At the r²SCAN level, cubic TeO2 [Pa-3] shows a volume of 13 Å³/atom. Measurements on TeO2 (P41212) find a volume of 14.70 Å³/atom (diffraction). According to r2SCAN+rVV10, rhombohedral MgSi2P2Cl2(11-20) [R3m] has a surface energy of 1.1 J/m2. At the Boltzmann equation in r2SCAN level, MgZrN2 [P3m1] (temperature: 300) shows a mean lattice thermal conductivity at 300 K by the Boltzmann equation in r2SCAN of 22.45 W/(m K), a lattice thermal conductivity in its worst direction at 300 K by the Boltzmann equation in r2SCAN of 17.22 W/(m K), a ratio of the best direction's lattice thermal conductivity to the worst's at 300 K by the Boltzmann equation in r2SCAN of 1.46, a mean width of the phonons, as a share of their frequency, in r2SCAN at 300 K of 1.4 % and a share of the lattice thermal conductivity that is tunnelling between modes at 300 K by the Boltzmann equation in r2SCAN of 0.71 %. According to a learned potential, on a structure that the potential relaxed and DFT didn't, orthorhombic LaOs2RhB2 [Cmmm] has a volume by a learned potential, on a structure that it relaxed and DFT didn't of 13.63 Å³ per atom, a formation energy by a learned potential, on a structure that it relaxed and DFT didn't of -0.410 eV per atom and an energy above rivals by a learned potential, on a structure that it relaxed and DFT didn't of 67 meV per atom. At the r²SCAN level, the (201) surface of Y3Se4 [Cmmm] shows a work function of 3.3 eV. At the PBEsol level, rhombohedral Mg2Ni9Ga8 [R-3m] shows a resistivity at 300 K of a square wire 8 nm wide of 9.6 μΩ cm. At the r²SCAN level, Na5Ca2SF2 [P-3m1] shows a formation energy of -1.7 eV/atom. According to r2SCAN, static, by perturbation theory, orthorhombic SiBO2N [Ima2] has a largest static d for like polarisations of 3.07 pm/V and a powder-averaged static d of 1.67 pm/V. At the r²SCAN level, tetragonal TiO2(103) [P4_2/nmc] shows a surface energy of 0.6 J/m2. In experiments on TiO2 (rutile, P42/mnm), the mean surface energy is 2.2 J/m² (surface enthalpy). According to r²SCAN, orthorhombic Ti2MoC3(130) [Immm] has a surface energy of 1.5 J/m2. According to r²SCAN, trigonal HgMn2S3 [P3m1] has a magnetic moment of 0.0 μB/atom. According to Boltzmann equation in PET-MAD, on a structure that the potential relaxed and DFT didn't, orthorhombic KBaP [Pnma] (temperature: 300) has a share of the lattice thermal conductivity that is tunnelling between modes at 300 K by the Boltzmann equation in a learned potential of 20.95 %, a share of the heat-carrying phonons' scattering that is by four-phonon collisions at 300 K by the Boltzmann equation in a learned potential of 18.1 %, a free path beyond which half of the heat is carried at 300 K by the Boltzmann equation in a learned potential of 5.0 nm, a lattice thermal conductivity along a at 300 K by the Boltzmann equation in a learned potential of 0.67 W/(m K), a lattice thermal conductivity along b at 300 K by the Boltzmann equation in a learned potential of 0.75 W/(m K) and a lattice thermal conductivity along c at 300 K by the Boltzmann equation in a learned potential of 0.93 W/(m K). At the r²SCAN level, Nb4NiGe [I422] shows a bulk modulus of 197 GPa. At the r²SCAN level, hexagonal WH2 [P6_3mc] shows a shear modulus of 108 GPa and a Young's modulus of 282 GPa. According to r²SCAN, tetragonal FeAl3(001) [P4_2/mnm] (ISPIN = 1) (remark: may be polar) has a surface energy of 2.1 J/m2. According to r2SCAN+rVV10, orthorhombic TiO(NO3)2 [Cmc2_1] has a bulk modulus of 29 GPa.